First-principles data

When PbAg2GeS3Se (P2_1, no. 4) is calculated with HSE06 hybrid DFT, the volume is 24.2 Å³/atom.
When HZn2PO5 (P-1, no. 2) is calculated with r2SCAN meta-GGA, the ΔH_f is -1.96 eV atom⁻¹.
When In5AlP4As2 (P3m1, no. 156) is calculated with HSEsol, the theoretical E_g is 0.97 eV.
When SrMg2Ir4Si4 (I-42m) (at 5 GPa) is calculated with TM, the DOS within ~0.4 eV of E_F is 0.373 states/eV per atom.
When MgGa2Se2S2 (C2, no. 5) (constrained to the MgAl2Se2S2 lattice) is calculated with DFT (PBEsol), the K_0 is 42 GPa.
When Li2CuIn (F-43m, no. 216) is calculated with r2SCAN meta-GGA, the volume is 15.4 Å³/atom.
When NaZr2Cl6 (P-31m, no. 162) is calculated with r2SCAN meta-GGA, the ΔH_f is -1.89 eV atom⁻¹.
When HfTiSnS6 (R-3, no. 148) is calculated with HSE06+D3, the theoretical E_g is 1.09 eV.
When MnRe2O8 (P-3m1) (+1.5% biaxial strain in the (0001) plane, other dimensions held) is calculated with HSE06 hybrid DFT (remark: not the ground state), the theoretical E_g is 3.67 eV.
When PbS (Cmcm) is calculated with HSE06 hybrid DFT, the theoretical E_g is 1.62 eV. Experimentally, PbS (Fm-3m) has a band gap of 0.41 eV (powder, diffuse reflectance).
We ran r2SCAN meta-GGA on Sr5BiPO2 (Cm, no. 8) (constrained to the Ba5BiPO2 lattice) and found that its median optical excitation energy is 3.389 eV.
We ran HSE06 hybrid DFT on NiAg2Mn2O6 (R3, no. 146) (under 6 GPa) and found that its lattice constant a is 4.952 angstrom, its lattice constant c is 17.14 angstrom, its ρ is 6.573 g cm⁻³, its nearest-neighbor distance averaged over all atoms is 2.003 angstrom, its min. O–1NN distance is 1.878 angstrom and its maximum distance from O to its first-shell neighbors is 2.038 angstrom.
When PbSn5Se6 (C2/m, no. 12) is calculated with HSE06 hybrid DFT (remark: doubtful: it includes the strain energy of another functional's geometry), the ΔH_f is -0.43 eV atom⁻¹.
We ran MACE-MPA-0 (machine-learned potential) on FeCoNi4 (Pmmm, no. 47) and found that its K_0 is 202 GPa.
When Ag2CdSiS3Te (Cm, no. 8) (under biaxial strain of +1.6% in the (001) plane) is calculated with HSE06 hybrid DFT, the average electron effective mass is 0.19 m_e.
When Ru2Co4Ni (R3m) is calculated with MACE-MPA-0 (machine-learned potential), the min. optical phonon freq. at Γ (imag. as negative) is 61.25 cm⁻¹.